Calculated properties

niobium vanadium selenide (NbVSe$_4$) in Pm, #6, using the NbMoSe$_4$ cell parameters | vdW-DF | density of states within about 0.2 eV of the Fermi level 0.281 states/eV per atom | spin polarisation near the Fermi level -73.75 % | largest spin moment on one atom 1.584 μB
Nb$_8$Pb intermetallic in I4/mmm, #139 | r²SCAN | density 9.350 g/cm³ | mean distance to the nearest neighbour 2.828 Å | lattice constant a 9.960 Å | lattice constant c 3.403 Å | mean distance from the Pb site to its 8 nearest neighbours 2.970 Å
Sr3ZnS4 in P4/mmm | evGW0@r²SCAN | calculated smallest direct gap 3.003 eV
CuPt intermetallic in Pmma, #51 | PET-OMat-S (machine-learned potential) | volume 14 Å³/atom
stannite Cu$_2$GeHgS$_4$, (110) plane strained biaxially by -1% | r²SCAN | volume 20 Å³/atom; vs lab value: unstrained Cu2GeHgS4 (I-42m): volume = 19.84 Å³/atom (diffraction)
Mg$_3$Pb$_2$S$_4$Se$_2$Zn in P1, #1, (001) in-plane biaxial strain of +1.5%, no out-of-plane cell relaxation | HSE | calculated band gap 2.6 eV
lead nickel oxide (Pb$_3$Ni$_2$O$_5$) in Cmmm, #65 | r²SCAN+rVV10 | volume 14 Å³/atom
hafnium niobium carbide (Hf$_4$NbC$_5$) in I4/m, #87 | SevenNet-l3i5 (machine-learned potential) (remark: without LO-TO splitting) | top optical phonon 623 cm-1
copper bromide (CuBr$_3$) in R$\bar{3}$m, #166 | GGA-PBEsol | calculated band gap 0.0 eV
Pb$_2$SSnSrTe$_3$ in Pm, #6, under uniaxial strain of -1% in the [100] direction | LAK | hole mass (harmonic mean over directions) 0.145 m_e
BaCdPt intermetallic in P4/nmm, #129, (001) plane strained biaxially by -1.2% | r²SCAN | calculated band gap 0.0 eV
dicobalt boride in I4/mcm, #140 | r²SCAN | volume 9 Å³/atom; vs lab value: volume = 8.85 Å³/atom (diffraction)
CdLi$_2$Se$_3$SiTe in Cm, #8 | HSE | mean distance from the Li site to its 4 nearest neighbours 2.581 Å
BaMg$_2$O$_7$Si$_2$ in C2/c, #15, under uniaxial strain of -2% in the [100] direction | r²SCAN | lowest optical phonon at the zone centre (negative if imaginary) 56.93 cm⁻¹ | mean electronic relative permittivity 2.758 | long-wavelength refractive index (mean over directions) 1.661
PdCu$_8$ intermetallic in I4/mmm, #139, under uniaxial strain of +2.4% in the [001] direction | GFN1-xTB (tight binding) | energy relative to the unstrained cell 1.006 meV/atom | uniaxial stress, positive in tension 1.062 GPa
magnesium tin selenide (Mg$_2$SnSe$_4$) in Fd$\bar{3}$m, #227, (001) plane strained biaxially by +1.6% | HSE | volume 25 Å³/atom
Nb2MoO8 in Cmm2, at 5 GPa | r²SCAN | calculated smallest direct gap 2.065 eV
Nb$_3$Ru$_4$In intermetallic in R$\bar{3}$m, #166, (0001) plane strained biaxially by -0.75% | r²SCAN | density of states within about 0.2 eV of the Fermi level 0.976 states/eV per atom | energy relative to the unstrained cell 1.907 meV/atom | mean in-plane stress, positive in tension -2.770 GPa
A-type Y2O3 in P-3m1, -1.2% uniaxial strain along [1-100] | HSE | mean electron mass 0.76 m_e
ordered Sn$_{0.1875}$Ge$_{0.75}$Si$_{0.0625}$ in R3m, #160 | GGA-PBEsol | lowest optical phonon at the zone centre (negative if imaginary) 27.63 cm⁻¹
hafnium niobium nitride (Hf$_4$NbN$_4$) in I4/m, #87 | PET-MAD-S 1.6 (machine-learned potential) | shear modulus (Hill average) 126.7 GPa | Young's modulus (Hill average) 318.0 GPa | elastic constant C11 396.2 GPa | elastic constant C12 148.8 GPa | elastic constant C13 87.51 GPa | elastic constant C33 510.0 GPa
CdGeIn$_2$P$_4$ in I$\bar{4}$2m, #121 | GW (G0W0@HSE06) | calculated band gap 1.7 eV
O$_8$PSbSrZr in Cm, #8 | MS2 (remark: doubtful: it includes the strain energy of another functional's geometry) | energy of formation -2.5 eV/atom
Br$_4$I$_2$K$_2$Ti in C2/m, #12 | SCAN | onset of strong absorption (10 per μm) 1.659 eV | reflectance at 589 nm 15.40 % | refractive index at 589 nm 1.932 | extinction coefficient at 589 nm 0.733 | refractive index at 193 nm 1.763 | extinction coefficient at 193 nm 0.259